Calculated properties

Formula & Symmetry & Method & Remark & Volume [Å³ per atom] & experimental value \\
\hline
Ta$_3$TiMo$_2$Pt$_2$ & I4mm, #107 & r2SCAN & - & 16.4 & - \\
Y$_6$GaTe$_5$ & C2/m, #12 & r2SCAN & - & 29.1 & - \\
Si$_4$Se$_3$S & C2, #5 & r2SCAN+rVV10 & - & 25.7 & - \\
PtPdCa2O6 & P312 & LDA & - & 13.1 & - \\
NbSn$_2$ & I4/mmm, #139 & r2SCAN & - & 20.7 & NbSn2 (Fddd): volume = 22.19 Å³/atom (diffraction) \\
CaCu$_3$AuAl$_8$ & C2/m, #12 & MACE-MPA-0 (machine-learned potential) & - & 16.1 & - \\
double perovskite K$_2$LiAlH$_6$ & - & r2SCAN & - & 11.7 & - \\
FeRuPd$_2$Ni$_4$B$_4$ & Amm2, #38 & SevenNet-l3i5 (machine-learned potential) & - & 9.9 & - \\
MnIr2Co & I-4m2 & MACE-MPA-0 (machine-learned potential) & - & 13.1 & - \\
Pd$_4$NiPt & P1, #1 & r2SCAN & - & 14.6 & - \\
NaCl-type ScP & - & r2SCAN & - & 18.9 & volume = 18.74 Å³/atom (diffraction) \\
GaSnBi & Cm, #8 & SevenNet-l3i5 (machine-learned potential) & doubtful: it relaxed to a cell whose proportions differ from the given one's by over 8% & 26.8 & - \\